In experiments on InLiO6Si2 (C2/c), the volume is 11.19 Å³/atom (diffraction). When InLiO₆Si₂ (space group #15) is calculated with HSE06, the average volume per atom is 11.3 Å³ per atom. We ran optB86b-vdW on the barium lead gold sulfide BaPbAu₄S₄ (space group #5) and found that its average volume per atom is 25.5 Å³ per atom. We ran r2SCAN on the potassium chromium arsenide KCr₃As₃ (space group #11) (nonmagnetic calculation) and found that its mass per unit volume is 4.70 g/cm^3, its atomization energy per atom is 3.01 eV per atom and its DOS(E_F) is 0.28 per eV per atom. We ran PBEsol+DMFT at 600 K on the manganese niobium iodide MnNbI₆ (space group #146) (double counting: following, kelvin: 600) and found that its proportion of states on the magnetic ions at that gap's poorer edge is 0.0 %.